Simulation summary

| Formula | Space group | Case | Functional | Remark | Result | lab value |
|---|---|---|---|---|---|---|
| PtS-type platinum(II) oxide | - | (211) slab | DFT-r2SCAN | - | γ_surf 1.20 J m⁻² | - |
| Ca2TaMoO6 | #14 | - | DFT-HSE06 | - | calculated minimum direct band gap 2.45 eV; ρ_calc 6.19 g/cm³; E_compound − E_competing phases 13 meV/atom | - |
| La6WO12 | #148 | - | r²SCAN+rVV10 | - | ρ_calc 6.66 g/cm³; cohesive energy of the solid 7.12 eV/atom | - |
| TaNb2O6 | #14 | - | DFT-r2SCAN | - | total magnetic moment per atom 0.00 Bohr magnetons per atom | - |
| barium calcium tungstate (Ba2CaWO6) | #87 | (001) slab | DFT-r2SCAN | - | γ_surf 1.08 J m⁻² | - |
| 2H-NbTe2 | P63/mmc | - | rev-vdW-DF2 | - | formation energy -0.43 eV/atom | - |
| MgFeTi4O10 | Amm2 | - | r²SCAN+U | - | surface V_O formation energy 4.79 eV | - |
| Pd13Sn2 | P-1 | (120) surface | RPBE | - | γ_surf 1.01 J m⁻² | - |
| BaCd2O3 | #164 | - | DFT-r2SCAN | - | total magnetic moment per atom 0.00 Bohr magnetons per atom | - |
| W4Mo | I4/m | (321) surface | DFT-r2SCAN | - | vacuum work function 4.17 eV | - |
| Ti3MoIr2 | P-3m1 | (12-32) surface | DFT-r2SCAN | - | vacuum work function 3.82 eV | - |
| Sm10Te19 | #86 | - | r²SCAN+rVV10 | - | ρ_calc 7.43 g/cm³; E_compound − E_competing phases -12 meV/atom | - |
| ScZrMnCo3 | #160 | (01-12) slab | DFT-r2SCAN | - | γ_surf 2.14 J m⁻² | - |
| dicobalt phosphide (Co2P) | #174 | - | DFT-r2SCAN | - | total magnetic moment per atom 0.00 Bohr magnetons per atom | - |
| langasite-type Ba3Zn3(TeO6)(PO4)2 | - | - | r²SCAN+rVV10 | - | total magnetic moment per atom 0.00 Bohr magnetons per atom | - |
| CsGd2CuS4 | Cmcm | - | DFT-r2SCAN | - | formation energy -1.88 eV/atom | - |
| Ti3Rh5 | #55 | - | DFT-r2SCAN | - | formation energy -0.84 eV/atom | - |
| BaY2S4 | Pnma | - | r²SCAN+rVV10 | - | ρ_calc 4.13 g/cm³; E_compound − E_competing phases -78 meV/atom; cohesive energy of the solid 5.83 eV/atom | density 4.03 g/cm³ (CaFe2O4 type, X-ray density) |
| In2Ga3P3S3 | #8 | - | DFT-HSE06 | - | total magnetic moment per atom 0.00 Bohr magnetons per atom | - |
| NdMn4Si2 | P42/mnm | (211) surface | DFT-r2SCAN | - | γ_surf 1.53 J m⁻² | - |
| MgPtCd | #194 | - | DFT-r2SCAN | - | incompressibility 104 GPa | - |
| V2MoOs | #225 | - | DFT-r2SCAN | - | ρ_calc 11.63 g/cm³; E_compound − E_competing phases -44 meV/atom; cohesive energy of the solid 6.14 eV/atom; density of states at the Fermi level 0.33 per eV per atom | - |
| PtTe | #166 | (0001) slab, sites: 1 | RPA, on RPBE's structures | - | oxygen adsorption energy in the random phase approximation 2.19 eV | - |
| Cu2TiTe3 | C2/m | (20-1) surface | RPBE | relaxed again to a volume 9% larger than its try's | RPBE ΔE_ads(*N) 1.26 eV | - |
| Ag2GeSe2S | #36 | Mg(i) defect | the study of a defect (r²SCAN+rVV10, against HSE06's band edges) | - | defect formation energy at mid-gap under the most favorable growth conditions 1.77 eV; formation energy of the interstitial with the Fermi level at midgap, referenced to the pure element -1.20 eV | - |
| La2PdO4 | #64 | - | DFT-r2SCAN | - | mean atomic volume 15.1 Å^3/atom | La2PdO4 (I4/mmm): volume 14.82 Å³/atom (diffraction) |
| Mo3FeB3 | #63 | - | DFT-r2SCAN | - | ρ_calc 8.64 g/cm³; E_compound − E_competing phases 29 meV/atom; cohesive energy of the solid 6.18 eV/atom; density of states at the Fermi level 0.41 per eV per atom | - |
| SrAg3Sb2 | #12 | no spin | DFT-r2SCAN | - | ρ_calc 7.34 g/cm³; cohesive energy of the solid 2.96 eV/atom; density of states at the Fermi level 0.311 per eV per atom | - |
| Nb6Ni16Si7 | Fm-3m | - | DFT-r2SCAN | - | mean atomic volume 12.0 Å^3/atom | - |
| BiSbTeSe2 | #160 | - | optB86b-vdW | - | barrier height for layer gliding 3.82 meV/Å^2 | - |
| W7Mo24Pt | #225 | - | DFT-r2SCAN | - | ρ_calc 12.51 g/cm³; E_compound − E_competing phases 35 meV/atom; cohesive energy of the solid 6.13 eV/atom; density of states at the Fermi level 0.68 per eV per atom | - |
| In2Sn5Bi2 | C2/m | (100) surface | RPBE | - | vacuum work function 3.74 eV | - |